* MgCd3S2Se2 [No. 8], -3% biaxial strain in the (001) plane: PW91 atomic volume 26.5 Å^3/atom
* CdHgSTe [No. 156], -1% biaxial strain in the (0001) plane: Stillinger-Weber (force field) atomic volume 28.8 Å^3/atom
* β-MgH2 [No. 205]: PBEsol atomic volume 9.1 Å^3/atom [experiment: MgH2 (P42/mnm): volume 10.27 Å³/atom (diffraction)]
* Au2CuSn3 [C2/m], -2.4% biaxial strain in the (100) plane: r2SCAN atomic volume 21.0 Å^3/atom